Calculated properties

Lu2Mn2O5 in Pnnm | r2SCAN+U | volume 13 A^3/atom
La2SiN2S2 in P-1 | r2SCAN+rVV10 | volume 20 A^3/atom
Sc5Pd2Sb in I4/mcm | PBEsol | volume 20 A^3/atom
CuSbTeS in Pnma | vdW-DF3-opt2 | volume 25 A^3/atom
cesium telluride (Cs2Te) in P-3m1 | r²SCAN | volume 55 A^3/atom
Ti9V2Co2NiC11 in P4/mmm | r²SCAN | volume 10 A^3/atom
Al2SnAs2 in P3m1 | r2SCAN+rVV10 | volume 24 A^3/atom
YBiIrO5 in P21/c | r2SCAN+rVV10 | volume 12 A^3/atom
MgCoS2 in P21/c | r2SCAN+rVV10 | volume 21 A^3/atom
Cu5O4F in P2/c | r²SCAN | volume 11 A^3/atom
Bi4As2Te3 in P-3m1 | r2SCAN+D4 | volume 31 A^3/atom
Ni2SeS in R-3m | r2SCAN+rVV10 | volume 15 A^3/atom
NiPd2O5 in P-3 | r2SCAN+U+rVV10 | volume 10 A^3/atom
nickel(II) sulfide (NiS) in P42/mmc, no spin | r2SCAN+rVV10 | volume 15 A^3/atom; vs measured: NiS (R3m): volume = 14.02 Å³/atom (diffraction)
YCoTiI7 in P-1 | r2SCAN+U+rVV10 | volume 38 A^3/atom
LaAu2O in P4/nmm | r²SCAN | volume 21 A^3/atom
Ba3Al2Ir2O12 in Pn-3m | r²SCAN | volume 12 A^3/atom
Co3In2P4 in I4/mmm | r2SCAN+rVV10 | volume 14 A^3/atom
Zr2WN4 in P63/m | r²SCAN | volume 12 A^3/atom
CdBeO2 in Pca21 | r²SCAN | volume 10 A^3/atom
BaMgZnP2 in Pnma | r²SCAN | volume 23 A^3/atom
Sr3Tm2Si5 in P21/m | r²SCAN | volume 25 A^3/atom
MgSiF6 in P-31c | r²SCAN | volume 10 A^3/atom
ordered PbZr0.5Ti0.5O3 in I4mm | r²SCAN | volume 14 A^3/atom
Ti2VO6 in P42/mnm | r2SCAN+U | volume 10 A^3/atom
Mn2VI6 in Pnnm | r2SCAN+U+rVV10 | volume 33 A^3/atom
Mn4AsPo3 in P-6m2 | r²SCAN | volume 24 A^3/atom
Nb5B2N2 in Cmmm | r²SCAN | volume 12 A^3/atom
Ba3CS in P4/nmm | r²SCAN | volume 41 A^3/atom
SnMo3SiN5 in P-3 | r2SCAN+rVV10 | volume 13 A^3/atom
Hf3Te5 in P-1 | r2SCAN+rVV10 | volume 29 A^3/atom
AuCrF7 in P-1 | r2SCAN+U+rVV10 | volume 13 A^3/atom